Calculated properties

Formula	Space group	System	Functional	Remark	Result	lab value
PdAu2In	P4/mmm	-	vdW-DF-C09	without LO-TO splitting	maximum zone-center phonon frequency (no LO-TO splitting) 172 cm^-1	-
SnPb	P4/mmm	-	LAK	-	elastic Debye temperature θ_D 105.5 K	-
Bi2O2Te (bismuth oxytelluride)	I4/mmm	-	v2-sregTM	doubtful: the gap is so narrow that the bands may be crossed or inverted	calculated direct band gap 1.211 eV	-
Sr4S3Se	Pm-3m	-	DFT-r2SCAN	-	crystal density 3.831 g/cm3; average nearest-neighbor distance 3.054 angstrom; unit cell dimension a 6.107 angstrom; avg. NN distance at the Sr site (6 neighbors) 3.054 angstrom	-
Zr3TaC	Pm-3m	-	DFT-HSE06	-	D(E) averaged from about 0.2 eV below to about 0.2 eV above E_F 0.822 states/eV per atom; G_H 88.29 GPa; Young's modulus E in the Hill approximation 223.1 GPa; elastic modulus C11 271.9 GPa; elastic modulus C12 100.1 GPa; elastic modulus C44 89.90 GPa	-
nine-layer rhombohedral barium ruthenate	-	-0.8% uniaxial deformation along [0001]	r²SCAN+SOC	-	atomic volume 14 Å³ per atom	unstrained BaRuO3 (R-3m): volume = 13.78 Å³/atom (diffraction)
BaAgZn2	Fm-3m	-	MACE-MPA-0 (machine-learned potential)	without LO-TO splitting	maximum zone-center phonon frequency (no LO-TO splitting) 125 cm^-1	-
Y2Ag2Sn	P2/m	-	r²SCAN+D3(BJ)-ATM	-	atomic volume 23 Å³ per atom	-
Al2SeSCl2	P-1	-	rMS-RPBEl	doubtful: it includes the strain energy of another functional's geometry	enthalpy of mixing ΔH_mix from the C2/m end members AlSCl and AlSeCl 0.262 meV per atom	-
Ba3SeTe2	Immm	-	vdW-DF3-opt2	-	wavenumber of the lowest-lying optical phonon at the Brillouin zone centre (negative if imaginary) 54.92 cm^-1	-
Ba4LiAg3P4	Imm2	-	DFT-PBEsol	doubtful: the gap is so narrow that the bands may be inverted	hole effective mass m_h* harmonically averaged over directions 0.146 m₀	-
Li2CdCl2Br2	Cmmm	-	DFT-HSE06	-	wavenumber of the lowest-lying optical phonon at the Brillouin zone centre (negative if imaginary) -52.77 cm^-1	-
Au4Al2Sn3BiSb2	I-42m	keeping the Au4In2Sn3BiSb2 lattice	MACE-MPA-0 (machine-learned potential)	without LO-TO splitting	maximum zone-center phonon frequency (no LO-TO splitting) 170 cm^-1	-
NiAu7	Fm-3m	-	DFT-r2SCAN	-	atomic volume 17 Å³ per atom	-
Ag2PbBr4	C2/m	biaxial ε_∥ = +1.5%, (010) plane	GFN1-xTB (tight binding)	doubtful: it relaxed to a cell whose proportions differ from the given one's by over 8%	atomic volume 31 Å³ per atom	-
bismuthinite (Bi2S3)	Pnma	+0.75% biaxial strain in the (100) plane	evGW0@r²SCAN	-	calculated direct band gap 1.972 eV	Bi2S3 (Pnma): smallest direct gap = 1.7 eV (electrodeposited film)